Simulation summary

1. In3P2As (space group P3m1): MACE-MPA-0 (machine-learned potential) (remark: without LO-TO splitting) maximum zone-center phonon frequency (no LO-TO splitting) 322 cm⁻¹
2. VTiSi$_{2}$ (space group No. 65): PET-MAD-S 1.6 (machine-learned potential) (remark: without LO-TO splitting) maximum zone-center phonon frequency (no LO-TO splitting) 378 cm⁻¹
3. ordered Hg$_{0.5}$Zn$_{0.5}$Te (space group No. 156): DFT-PBEsol (remark: without LO-TO splitting) maximum zone-center phonon frequency (no LO-TO splitting) 172 cm⁻¹
4. ordered InP$_{0.25}$As$_{0.25}$Sb$_{0.5}$ (space group No. 6): PET-OMat-S (machine-learned potential) (remark: without LO-TO splitting) maximum zone-center phonon frequency (no LO-TO splitting) 280 cm⁻¹
5. SnAuInLi (space group No. 216): PET-OMat-S (machine-learned potential) (remark: without LO-TO splitting) maximum zone-center phonon frequency (no LO-TO splitting) 209 cm⁻¹
6. CuCoW$_{6}$ (space group No. 200): EAM (force field) (remark: without LO-TO splitting) maximum zone-center phonon frequency (no LO-TO splitting) 303 cm⁻¹
7. ordered Sn$_{0.5}$Ge$_{0.5}$Se (space group No. 26), uniaxially strained by -4.5% along [100]: DFT (LDA) (remark: without LO-TO splitting) maximum zone-center phonon frequency (no LO-TO splitting) 220 cm⁻¹
8. AuLi$_{3}$ (space group No. 225): DFT (LDA) (remark: without LO-TO splitting) maximum zone-center phonon frequency (no LO-TO splitting) 392 cm⁻¹
9. Zr3W3C5 (space group Cm): MACE-MPA-0 (machine-learned potential) (remark: without LO-TO splitting) maximum zone-center phonon frequency (no LO-TO splitting) 677 cm⁻¹
10. BaTiO$_{3}$ (barium titanate) (space group No. 38), under biaxial strain of -1.2% in the (100) plane: DFT-PBE (remark: without LO-TO splitting) maximum zone-center phonon frequency (no LO-TO splitting) 536 cm⁻¹; vs experimental value: unstrained BaTiO3 (Amm2): highest zone-centre phonon = 532 cm⁻¹ (Raman scattering)
11. rutile VO2 (space group P42/mnm): DFT-PBE (remark: without LO-TO splitting) maximum zone-center phonon frequency (no LO-TO splitting) 662 cm⁻¹; vs experimental value: VO2 (low-temperature phase, P21/c): highest zone-centre phonon = 710 cm⁻¹ (infrared-active, E perpendicular to a_m, infrared spectroscopy)
12. ordered Cd$_{0.5}$Hg$_{0.5}$Te (space group No. 156), uniaxially strained by -3% along [11$\bar{2}$0]: Stillinger-Weber (force field) (remark: without LO-TO splitting) maximum zone-center phonon frequency (no LO-TO splitting) 200 cm⁻¹
13. Ti$_{2}$Si (space group No. 166): rev-vdW-DF2 (remark: without LO-TO splitting) maximum zone-center phonon frequency (no LO-TO splitting) 407 cm⁻¹
14. WTi3O8 (space group C222): SevenNet-0 (machine-learned potential) (remark: without LO-TO splitting) maximum zone-center phonon frequency (no LO-TO splitting) 672 cm⁻¹
15. Ta$_{7}$ZrC$_{8}$ (space group No. 139): MACE-MPA-0 (machine-learned potential) (remark: without LO-TO splitting) maximum zone-center phonon frequency (no LO-TO splitting) 652 cm⁻¹
16. Al5GaP6 (space group P31m), -1.6% biaxial strain in the (0001) plane: GFN1-xTB (tight binding) (remark: without LO-TO splitting) maximum zone-center phonon frequency (no LO-TO splitting) 406 cm⁻¹
17. β-Cu$_{2}$BaS$_{2}$, uniaxially strained by -1% along [100]: DFT-PBEsol (remark: without LO-TO splitting) maximum zone-center phonon frequency (no LO-TO splitting) 303 cm⁻¹
18. Ga5YN6 (space group P3m1): PET-OMAD-S+D3(BJ) (machine-learned potential) (remark: without LO-TO splitting) maximum zone-center phonon frequency (no LO-TO splitting) 752 cm⁻¹
19. B2 AgMg (space group No. 221): DFT-PBEsol (remark: without LO-TO splitting) maximum zone-center phonon frequency (no LO-TO splitting) 210 cm⁻¹
20. B20 cobalt monogermanide, under 2 GPa pressure: PET-MAD-S 1.6 (machine-learned potential) (remark: without LO-TO splitting) maximum zone-center phonon frequency (no LO-TO splitting) 300 cm⁻¹
21. ZnO (space group F-43m): MS2 (remark: without LO-TO splitting) maximum zone-center phonon frequency (no LO-TO splitting) 386 cm⁻¹; vs experimental value: ZnO (P63mc): highest zone-centre phonon = 552 cm⁻¹ (the silent B1 mode, at 10 K, by inelastic neutron scattering, on a single crystal)
22. HfSiO$_{4}$ (hafnium silicate) (space group No. 65): SevenNet-l3i5 (machine-learned potential) (remark: without LO-TO splitting) maximum zone-center phonon frequency (no LO-TO splitting) 803 cm⁻¹; vs experimental value: HfSiO4 (I41/amd): highest zone-centre phonon = 1022 cm⁻¹ (powder, Raman spectroscopy)
23. CaSe (space group Fm-3m): DFT (LDA) (remark: without LO-TO splitting) maximum zone-center phonon frequency (no LO-TO splitting) 192 cm⁻¹; vs experimental value: highest zone-centre phonon = 168 cm⁻¹ (single crystal, infrared reflection)
24. Sr2NiCoO6 (space group P4/mmm): SevenNet-0 (machine-learned potential) (remark: without LO-TO splitting) maximum zone-center phonon frequency (no LO-TO splitting) 456 cm⁻¹